PW91 gives C_{N} in Ga2NP [#156] (dopant: C, 25%) an average DOS within approximately ±0.4 eV of the Fermi level of 0.112 states/eV per atom. PET-OMat-S (machine-learned potential) predicts that B2NP (11-20) [#160] (7.2 Å thick layer) has a surface energy per unit area of 0.51 J/m^2. PET-OMat-S (machine-learned potential) gives In_{Ge} (site 2 of 2) in GeSi7 [#6] (on 1 of 4 sublattice sites) an energy of substitution of 1.22 eV. rev-vdW-DF2 predicts that Si6Ge3CSn2 [#8] (remark: doubtful) has an average DOS within approximately ±0.4 eV of the Fermi level of 0.117 states/eV per atom. PBE predicts that inverse perovskite PbBa3O has an average volume per atom of 34.2 A^3/atom. Experimentally, it has a volume of 32.54 Å³/atom (diffraction). PBE+D3(BJ) predicts that a freestanding sheet of BiSbSeTe2 [#160] (layer number N = 1) (remark: doubtful) has a VBM depth below vacuum of 4.96 eV. SevenNet-0 (machine-learned potential) gives intermetallic MnCoSn (11-20) [#194] (4.3 Å thick layer) a surface energy per unit area of 0.97 J/m^2. PBE+D3(BJ) gives a freestanding sheet of PtPI [#156] (4-layer stack) a cleavage energy of 0.78 J/m^2. PBE predicts that the (010) surface of NbPt2 [Immm] (5.9 Å film) (remark: doubtful: it includes the strain energy of another functional's geometry) has a surface energy per unit area of 2.83 J/m^2. PBE gives V_{F}^{0} (next to 3 Ba and 1 Sr) in barium strontium fluoride (BaSrF4) [#31] (24-atom simulation cell) a M_tot per cell of 1 Bohr magnetons and a max. atomic spin moment ms of 0.035 Bohr magnetons. LDA+U predicts that a freestanding sheet of beta-H2NiO2 (4-layer stack) has a max. atomic spin moment ms of 1.701 Bohr magnetons. PBEsol predicts that V_{Ge}^{0} (site 1 of 7) in tin germanide (SnGe7) [#156] (32-atom simulation cell) has an average displacement of first-nearest-neighbor atoms away from the defect site of -0.312 angstrom and a maximum change in position of a host atom of 0.393 angstrom. PBE predicts that m-ZrO2 (001) (5.2 Å thick layer) has a VBM depth below vacuum of 7.21 eV. PBE+D3(BJ) gives tungsten molybdenum selenide (WMoSe4) [#59] a cell parameter a of 3.279 angstrom, a b-axis lattice constant of 12.76 angstrom, a lattice parameter c of 5.680 angstrom, a calculated density of 8.326 g/cc, an average distance from each atom to its closest neighbor of 2.529 angstrom and an average interlayer distance d of 6.379 angstrom. PBE predicts that a freestanding sheet of gallium sulfide (GaS) has a cell parameter a of 3.626 angstrom, a b-axis lattice constant of 6.277 angstrom, an average distance from each atom to its closest neighbor of 2.358 angstrom, a thickness t measured between outermost atomic centres of 4.644 angstrom and an average nearest-neighbor distance around S (CN = 3) of 2.358 angstrom. rev-vdW-DF2 predicts that Al_{Mo} in tungsten molybdenum telluride (WMoTe4) [#187] (on 1 of 4 sublattice sites) (remark: doubtful) has an energy of substitution of 2.32 eV. r²SCAN predicts that Bi_{Ge} (6-fold site) in ZrGe3Si2N8 [#44] (on 1 of 6 sublattice sites) (remark: doubtful: it includes the strain energy of another functional's geometry) has an energy of substitution of 4.78 eV. PBEsol gives GaInNSb (11-20) [#160] (5.8 Å thick layer) a calculated electronic band gap of 0.00 eV. SevenNet-l3i5 (machine-learned potential) predicts that yttrium scandium nitride (YScN2) [#123] (remark: without LO-TO splitting) has an ω_max(Γ) of 506 cm^-1. PBEsol gives Ga2AlP2As [Cm] (remark: doubtful) a conduction-band effective mass of 0.36 m_e. rVV10 gives Te_{Ta}^{0} in WTaSe3Te [#156] (24-atom simulation cell) an average displacement of first-nearest-neighbor atoms away from the defect site of 0.181 angstrom and a maximum change in position of a host atom of 0.235 angstrom. PBE predicts that the (110) face of gold lead phosphide (Au2PbP2) [#63] (6.4 Å thick layer) has a surface energy per unit area of 0.36 J/m^2. SevenNet-l3i5 (machine-learned potential) predicts that a neutral C interstitial in ScTaC2 [R-3m] (28-atom cell, from the pure elements) has a formation energy E_f of 3.28 eV. PBE gives Te_{Cl} in tetragonal LaOCl [#129] (on 1 of 8 sublattice sites) a M_tot per cell of 0.999 Bohr magnetons and a max. atomic spin moment ms of 0.375 Bohr magnetons.